GaAlO3 (Cm), +1% biaxial strain in the (001) plane by GGA-PBEsol => calculated smallest direct gap 2.858 eV; vs measured: GaAlO3 (alloy, R-3c): band gap = 6.45 eV (film, XPS energy-loss onset)
Ag3Ni3Sn2 (P-6m2) by MACE-MPA-0 (machine-learned potential) => formation energy 0.1 eV per atom